compound; symmetry; case; measured; functional; remark; result
Cd4PbTe5; R-3m; -; -; DFT (LDA); doubtful; density of states within about 0.2 eV of the Fermi level 0.348 states/eV per atom
TaGe; F-43m; -; -; revTPSS; -; "density of states within about 0.2 eV of the Fermi level 0.794 states/eV per atom; mean Fermi velocity 3.957 10⁵ m/s"
tetragonal MnMo; P4/nmm; using the MnCr cell parameters; -; DFT-PBEsol; -; "density of states within about 0.2 eV of the Fermi level 1.257 states/eV per atom; mean Fermi velocity 2.615 10⁵ m/s; spin polarisation near the Fermi level 36.26 %; largest spin moment on one atom 0.763 μB"
Ca2RuAsO6; C2/m; -; -; MS-PBEl; -; "density of states within about 0.2 eV of the Fermi level 0.074 states/eV per atom; spin polarisation near the Fermi level -91.14 %; largest spin moment on one atom 0.778 μB"
HfMnRhNi; F-43m; -; -; WC; -; "density of states within about 0.2 eV of the Fermi level 0.828 states/eV per atom; mean Fermi velocity 3.638 10⁵ m/s; spin polarisation near the Fermi level -13.45 %; largest spin moment on one atom 3.638 μB"
tetragonal ditantalum boride; I4/mcm; under biaxial strain of +4.5% in the (001) plane; -; r2SCAN-L; -; "density of states within about 0.2 eV of the Fermi level 0.519 states/eV per atom; energy relative to the unstrained cell 78.55 meV/atom; mean in-plane stress, positive in tension 19.91 GPa"
hexagonal Dy₃Zn₃Si₂Ge; P-62m; -; -; DFT-r2SCAN; -; "density of states within about 0.2 eV of the Fermi level 0.989 states/eV per atom; spin polarisation near the Fermi level -52.49 %; largest spin moment on one atom 4.652 μB"
tetragonal Ti₄CoAg₃; P4/mmm; -; -; r2SCAN+SOC; -; "density of states within about 0.2 eV of the Fermi level 0.875 states/eV per atom; largest spin moment on one atom 1.300 μB; largest orbital moment on one atom, in size 0.038 μB"
orthorhombic ScFeC₂; Amm2; +1.6% equibiaxial strain in (001), other strain components zero; -; HISS; -; "density of states within about 0.2 eV of the Fermi level 0.252 states/eV per atom; spin polarisation near the Fermi level -44.61 %; largest spin moment on one atom 2.156 μB"
orthorhombic NiAu₂; Cmmm; -; -; SCAN; -; density of states within about 0.2 eV of the Fermi level 0.958 states/eV per atom
tetragonal CaIn₂Sb; P4/mmm; under 1.5 GPa pressure; -; r2SCAN+rVV10+SOC; -; "density of states within about 0.2 eV of the Fermi level 0.396 states/eV per atom; mean Fermi velocity 8.228 10⁵ m/s"
LuNiGa5; P4/mmm; -; -; r2SCAN+SOC; -; density of states within about 0.2 eV of the Fermi level 0.349 states/eV per atom
hexagonal Nb₂Cu; P6₃/mmc; -; -; optB86b-vdW; -; density of states within about 0.2 eV of the Fermi level 0.921 states/eV per atom
RuCuAl4; C2/m; -; -; DFT (LDA); -; density of states within about 0.2 eV of the Fermi level 0.215 states/eV per atom
cubic Fe₃Ge; Pm-3m; all spins aligned parallel; Fe3Ge (Pm-3m): ordered moment 2.2 μB (for Fe, by magnetisation measurements); AM05; -; "density of states within about 0.2 eV of the Fermi level 0.815 states/eV per atom; mean Fermi velocity 2.283 10⁵ m/s; spin polarisation near the Fermi level -66.31 %; largest spin moment on one atom 2.119 μB"
cubic TiPdCuIn; F-43m; -; -; DFT (LDA); -; "density of states within about 0.2 eV of the Fermi level 0.483 states/eV per atom; mean Fermi velocity 3.319 10⁵ m/s"